Calculated properties

Zr$_{15}$O$_{32}$Te in P1; r2SCAN; V/N 11.9 Å³ per atom
Sn$_{2}$Zn$_{7}$Mg$_{2}$TeO$_{16}$ in C222$_{1}$; r2SCAN; V/N 11.3 Å³ per atom
Ni$_{3}$Ba$_{2}$K$_{2}$TeO$_{12}$ in P-3m1; r²SCAN+U; V/N 13.9 Å³ per atom
triclinic Cs4TaAsS3 in P1, No. 1; HSE06+D3; V/N 34.8 Å³ per atom
barium iridium trioxide (BaIrO$_{3}$) in P6$_{3}$cm; r2SCAN; V/N 14.9 Å³ per atom; vs experiment: BaIrO3 (Pm-3m): volume 13.79 Å³/atom (diffraction)
fluorite cadmium(II) fluoride in Fm-3m; r²SCAN+rVV10; V/N 12.9 Å³ per atom; vs experiment: volume 13.03 Å³/atom (diffraction)
Ta2C in P63mc; r2SCAN; V/N 13.8 Å³ per atom; vs experiment: Ta2C (P-3m1): volume 13.77 Å³/atom (293 K, diffraction)
aluminium tantalate (AlTaO$_{4}$) in I-4m2; r2SCAN; V/N 11.4 Å³ per atom; vs experiment: AlTaO4 (C2/m): volume 11.73 Å³/atom (diffraction)
GaTe in R-3m; r²SCAN+rVV10; V/N 30.4 Å³ per atom; vs experiment: GaTe (C2/m): volume 29.94 Å³/atom (diffraction)
Cs2CaAt2I2 in I4/mmm; r²SCAN+rVV10; V/N 51.0 Å³ per atom
Ta$_{10}$C$_{9}$ in C2/m; r2SCAN; V/N 11.6 Å³ per atom
Mo$_{16}$NiMg$_{7}$O$_{32}$ in Cmm2; r²SCAN+U; V/N 12.1 Å³ per atom